crystal; space group; case; theory; remark; calculated band gap [eV]; expt.
VW₂CN₂; Cm; biaxial ε∥ = -3%, (010) plane; PBEsol; -; 0.00; -
WSeTe; P6₃mc; -; HSE06; -; 1.24; -
aluminium; Fmmm; -; PBE; -; 0.00; Al (phase not stated): band gap 0 eV (a metal, no gap)
BaSrHf₂O₆; R3m; -; WC; -; 3.67; -
half-Heusler MgAuSn; F4̄3m; at 6 gigapascals; PBEsol; -; 0.00; -
zincblende scandium(III) nitride; -; -; MS2; -; 2.61; ScN (Fm-3m): band gap 0.9 eV
α-tungstia; P4/nmm; [110] axis strained uniaxially by +2%; GW (G0W0 from PBE); -; 1.05; WO3 (P21/c): band gap 2.6 eV (n-type)
zincblende aluminium nitride; -; -; GW (G0W0 from LDA); -; 4.87; band gap 5.34 eV (zincblende)
YScIn2N4; Pm; +1.5% biaxial strain in the (001) plane; r2SCAN; -; 1.52; -
Ca₂CuFeO₄; P4/mmm; (001) biaxial strain, ε∥ = +3.6%, ε⊥ = 0; RPBE; -; 0.00; -
W2Mo2STe7; Pm; +1% uniaxial strain along [100]; HSE06@PBE; -; 1.02; -
Bi₂YAlO₆; P4/mmm; -; HSEsol; -; 0.70; -
InGaAlAs₃; P3m1; -; GW (G0W0 from PBE); -; 0.63; -
Ge₃Si₂C; P3m1; (0001) biaxial strain, ε∥ = -1.5%, ε⊥ = 0; GFN1-xTB (tight binding); -; 0.00; -
manganese monoselenide; P6₃/mmc; -; HSEsol; -; 1.54; MnSe (NaCl type, Fm-3m): band gap 2.5 eV
HfTiSe4; P21/m; -; PBEsol+U+D3(BJ)-ATM; -; 0.35; -
PbZnS₂; R3m; -; HSE06@PBE; -; 1.35; -
GaSb₃SeTe₅; -; freestanding sheet; PBEsol; -; 0.20; -
Na₆AsPSe₈; P4̄; -; PBEsol; -; 0.59; -
Mo₂S₂SeTe; P3m1; under uniaxial strain of +2% in the [112̄0] direction, other dimensions fixed; HSE06; -; 0.58; -
MoSSe; P-6m2; at 2 GPa; GFN1-xTB (tight binding); doubtful: it relaxed to a cell whose proportions differ from the given one's by over 8%; 0.64; MoSSe (P3m1): optical gap 1.68 eV (film, 1 layer, photoluminescence)
rocksalt strontium monotelluride; -; -; HSE06@PBE; -; 2.52; smallest direct gap 3.6 eV (optical spectroscopy)
ordered Sn₀.₅Ge₀.₂₅Si₀.₂₅; P4̄m2; biaxial ε∥ = -0.5%, (001) plane; PBEsol; -; 0.00; -
ordered MoS₀.₂₅Se₁.₇₅; P3m1; -; HSE06@PBE; -; 1.12; -
anhydrous magnesium sulfate; Cmcm; -; PBEsol; -; 5.63; -
HfZrGeSiO₈; I4̄; -; revPBE; -; 4.24; -
LaYH₆O₆; P6̄; keeping the YInH₆O₆ lattice; HSE06; -; 5.77; -
GeBi₂Te₄; R3̄m; biaxial ε∥ = -1%, (0001) plane; HSE06; -; 0.99; unstrained GeBi2Te4 (R-3m): band gap 0.18 eV
Ti₂P₂As₃I₃; Cm; [010] axis strained uniaxially by -1.5%; PBE+D3(BJ); -; 0.00; -
NaLiClBr; R3m; at 0.5 gigapascals; HSE06@PBE; -; 5.65; -
Ta₂NbCo₉; P3̄m1; biaxial ε∥ = +2%, (101̄0) plane; optB88-vdW; -; 0.00; -
magnesium germanium nitride; P3m1; under +2.25% shear between [11̄00] and [0001]; PBEsol; -; 0.18; MgGeN2 (Pna21): band gap 4.28 eV (film, optical transmittance)